With r2SCAN, we obtain for Ru2N [R-3m, no. 166] (+5.4% shear deformation between [0001] and [1-100]) an average nearest-neighbor distance ⟨dNN⟩ of 2.073 Å, a min. Ru–1NN distance of 2.073 Å and a longest Ru bond length in the first coordination shell of 2.147 Å.

Calculations on ordered Zn0.25Cd0.75Te [P-43m, no. 215] (-3.6% axial strain in the [110] direction) with PBE yield a lowest zone-centre optic mode frequency (negative when imaginary) of -57.65 1/cm.

With PBE+D3(BJ), we obtain for MoVSSe3 [P3m1, no. 156] ((0001) in-plane biaxial strain of +2%) a magnetic moment per atom of 0.1 Bohr magnetons per atom.

With LDA, we obtain for ordered AlAs0.5Sb0.5 [R3m, no. 160] a lowest zone-centre optic mode frequency (negative when imaginary) of 57.46 1/cm.

Calculations on ZrZn2In [P4/mmm, no. 123] with MACE-MPA-0 (machine-learned potential) (remark: without LO-TO splitting) yield a highest phonon wavenumber at q = 0 (without LO–TO splitting) of 197 1/cm.

With PBE+D3(BJ), we obtain for BiSbSe2Cl2 [P21/m, no. 11] a mass per unit volume of 5.715 g/cc, an average nearest-neighbor distance ⟨dNN⟩ of 2.778 Å, a cell parameter a of 7.321 Å, a b of 3.979 Å, a cell parameter along the c axis of 11.16 Å and a β (conventional cell) of 90.18 degrees.

With GW (G0W0@PBE), we obtain for h-boron nitride [P63/mmc, no. 194] (P = 2 GPa) a calculated minimum direct energy gap of 4.862 eV. In the lab, BN (hexagonal layered, P63/mmc) shows a smallest direct gap of 6.36 eV (film, 300 K, photocurrent excitation spectroscopy).

With PET-MAD-S 1.6 (machine-learned potential), we obtain for NbRuO4 [Cmmm, no. 65] ((010) in-plane biaxial strain of -0.5%) a volume per atom of 11 Å³ per atom.

Calculations on In4NPAs2 [P-42m] (at 1 GPa) with PBEsol yield a cell parameter a of 5.717 Å, a cell parameter along the c axis of 5.740 Å, a mass per unit volume of 5.789 g/cc, an average nearest-neighbor distance ⟨dNN⟩ of 2.359 Å, a min. P–1NN distance of 2.537 Å and a longest P bond length in the first coordination shell of 2.537 Å.

With PBE, we obtain for La5Ni2Al3 [Cmcm, no. 63] a largest local magnetic moment (spin contribution) of 0.000 Bohr magnetons.

With PBEsol, we obtain for Os (osmium) [P63/mmc, no. 194] (P = 2.5 GPa) a relative volume variation of -0.556 %.

Calculations on AuPb2Ga2 [Aea2, no. 41] with SevenNet-0 (machine-learned potential) yield a G_VRH of 5.25 GPa and a VRH Young's modulus of 15.10 GPa.

With rigid-ion Morse (force field), we obtain for Ba2ZrTiO6 [P4/mmm] (-1.2% uniaxial strain along [110]) a volume per atom of 14 Å³ per atom.

With revPBE, we obtain for Al2O3 (aluminum oxide) [R3m, no. 160] (remark: doubtful: it includes the strain energy of another functional's geometry) a structural energy difference relative to the C2/m form of 68.04 meV/atom.

Calculations on W3MoSe7Te [Cm, no. 8] with GFN1-xTB (tight binding) (remark: without LO-TO splitting) yield a highest phonon wavenumber at q = 0 (without LO–TO splitting) of 307 1/cm.

With SevenNet-l3i5 (machine-learned potential), we obtain for CeVO4 [I41/amd] (-1.6% biaxial strain in the (100) plane) a volume per atom of 14 Å³ per atom. Experiment gives unstrained CeVO4 (I41/amd) a volume of 14.73 Å³/atom (diffraction).